wolframite-type iron tungstate / r2SCAN+rVV10 / unit-cell parameter a 4.663 Å / unit-cell parameter b 5.684 Å / c 4.930 Å / lattice angle β 89.38 deg; vs expt.: a = 4.742, b = 5.716, c = 4.971 Å (single crystal, 300 K, single-crystal XRD, on the paper's own axes)
CuSO4·5H2O [P-1, triclinic] / DFT-LDA / unit-cell parameter a 5.837 Å / unit-cell parameter b 5.872 Å / c 10.429 Å / unit cell angle ∠(b, c) 77.19 deg / lattice angle β 82.43 deg / angle between the a and b axes 72.76 deg; vs expt.: a = 5.968, b = 6.096, c = 10.637 Å (single crystal, 100 K, single-crystal X-ray diffraction, on the paper's own axes)
chromium(III) fluoride [R-3c, rhombohedral] / OFR2 / unit-cell parameter a 4.893 Å / c 13.208 Å; vs expt.: a = 4.986, c = 13.214 Å (time-of-flight neutron powder diffraction)
C15 ScAl2 / r2SCAN+D4 / unit-cell parameter a 7.533 Å; vs expt.: a = 7.58 Å (powder XRD)
wolframite indium tantalate / r2SCAN+D4 / unit-cell parameter a 4.835 Å / unit-cell parameter b 5.785 Å / c 5.158 Å / lattice angle β 91.30 deg; vs expt.: a = 4.826, b = 5.775, c = 5.155 Å (wolframite, powder XRD, on the paper's own axes)
livingstonite HgSb4S8 / r2SCAN+rVV10 / unit-cell parameter a 21.714 Å / unit-cell parameter b 3.926 Å / c 30.305 Å / lattice angle β 104.10 deg
rock-salt TiC [Fm-3m] / vdW-DF2 / unit-cell parameter a 4.406 Å; vs expt.: a = 4.33 Å
PrNi5 [P6/mmm] / DFT (PBEsol) / unit-cell parameter a 4.909 Å / c 3.907 Å; vs expt.: a = 4.971, c = 3.972 Å (diffraction)